{"formula": "Cd4Pd2MgCa3", "sg": "P4/mbm", "xc": "DFT (PBEsol)", "formation energy per atom [eV/atom]": -0.49}
{"formula": "PbSb2S4", "sg": "R-3m", "xc": "r2SCAN+rVV10", "magnetic moment [μ_B/atom]": 0.00}
{"formula": "Ni4BeB4", "sg": "Immm", "xc": "a learned potential, Reuss's bound at 300 K, on a structure that the potential relaxed and DFT didn't", "Reuss bulk modulus at room temperature from a machine-learning interatomic potential [GPa]": 216.3}
{"formula": "CsBe2BO3F2", "sg": "R32", "xc": "r2SCAN+rVV10", "volume [A^3/atom]": 13.3, "experimental value": "volume 13.58 Å³/atom (293 K, diffraction)"}
{"formula": "CsCuCdS2", "sg": "I-4m2", "xc": "r2SCAN+rVV10", "remark": "without LO-TO splitting", "ω_max(Γ) [cm-1]": 272}
{"formula": "AgBiHgI6", "sg": "P312", "xc": "r2SCAN+rVV10", "formation energy per atom [eV/atom]": -0.39}
{"formula": "beta-SnCsI3", "xc": "r2SCAN+rVV10", "formation energy per atom [eV/atom]": -1.05}
{"formula": "Tl5Se2Br", "sg": "I4/mcm", "xc": "r2SCAN+rVV10", "mh* along the heaviest direction [m0]": 0.38, "energy separation between the highest and second-highest valence bands at the VBM k-point [eV]": 0.22, "closest approach in energy of the next band to the lowest conduction band in the vicinity of the CBM [eV]": 0.41, "smallest separation ΔE_min to the next band for near-edge hole states [eV]": 0.15}
{"formula": "InTlS2", "sg": "R-3m", "xc": "an optimally tuned hybrid (PBE-based)", "optimally tuned short-range exact-exchange fraction [%]": 19.8, "spread of the Wannier function used for tuning [Å²]": 2.90}
{"formula": "SnBeF4", "sg": "C2", "xc": "DFT (r2SCAN)", "formation energy per atom [eV/atom]": -2.94}
{"formula": "PtNaB", "sg": "P-6m2", "xc": "r2SCAN, from the optical spectrum", "intraband plasma frequency [eV]": 6.88}
{"formula": "Cd2SrAs2", "sg": "P-3m1", "case": "temperature: 300, grain: 50", "xc": "Boltzmann equation in r2SCAN", "mean κ_lat at room temperature obtained by solving the phonon Boltzmann equation with r2SCAN force constants [W/(m K)]": 2.89, "smallest eigenvalue of the κL tensor at room temperature (r2SCAN-BTE) [W/(m K)]": 2.38, "κph anisotropy ratio (max/min, 300 K, r2SCAN-BTE)": 1.32, "mean fractional phonon linewidth at room temperature from r²SCAN Boltzmann transport calculations [%]": 3.1, "coherence fraction κC/(κP + κC) at room temperature from r2SCAN BTE calculations [%]": 3, "r2SCAN κph at room temperature for a crystallite size of 50 nm [W/(m K)]": 1.5}
{"formula": "AuPt2La4", "sg": "C2/c", "xc": "DFT (r2SCAN)", "volume [A^3/atom]": 28.6}
{"formula": "Ta3TeSe5", "sg": "Cm", "xc": "r2SCAN+rVV10", "degree of current spin polarization (negative when minority-spin dominated) [%]": 0.0, "rms electron velocity at the Fermi level [10⁵ m/s]": 2.89, "ħω_p (minimum over directions) [eV]": 0.96, "resistivity scaling figure of merit ρ0 × λ [10⁻¹⁶ Ω m²]": 38.2, "ρλ along the best axis [10⁻¹⁶ Ω m²]": 16.8, "resistivity–mean free path product along the least favorable axis [10⁻¹⁶ Ω m²]": 124.4}
{"formula": "Cd3B2O6", "sg": "R-3c", "xc": "r2SCAN+rVV10", "magnetic moment [μ_B/atom]": 0.00}
{"formula": "IrTe6Br3", "sg": "R-3c", "xc": "r2SCAN+D4", "electron effective mass m* [m0]": 0.47}